How well do first-principles methods describe soluble anhydrite (CaSO4) (P6422)?

Lattice constant c. Calculations give 6.28 Å with r²SCAN and 6.313 Å with HSE06. In the lab it is 6.34 Å (γ (soluble anhydrite)) and 6.3 Å (diffraction).

Lattice constant a. Calculations give 6.987 Å with r²SCAN and 7 Å with HSE06. In the lab it is 6.969 Å (γ (soluble anhydrite), neutron powder diffraction).